DFT results

According to revTPSS, triclinic Na2Be4B4O11 (P1) has an a of 8.882 Å, a unit-cell parameter b of 12.853 Å, a unit-cell parameter c of 15.323 Å, an interaxial angle alpha of 89.98 deg, an angle between the a and c axes of 89.97 deg and a unit-cell parameter γ of 69.71 deg.
Experimentally, CuSO4·5H2O (P-1) has a = 5.968, b = 6.096, c = 10.637 Å (single crystal, 100 K, single-crystal X-ray diffraction, on the paper's own axes). According to r2SCAN+D4, triclinic CuSO4·5H2O (P-1) has an a of 5.948 Å, a unit-cell parameter b of 6.007 Å, a unit-cell parameter c of 10.549 Å, an interaxial angle alpha of 77.34 deg, an angle between the a and c axes of 82.43 deg and a unit-cell parameter γ of 72.75 deg.
In the lab, LuH2 (Fm-3m) shows a = 5.033 Å (cubic fluorite-type, powder). At the PBE0 level, fluorite-type LuH2 (Fm-3m) shows an a of 5.025 Å.
When Pt2La (Fd-3m) is measured, a = 7.776 Å (C15). At the DFT (r2SCAN) level, C15 Pt2La (Fd-3m) shows an a of 7.817 Å.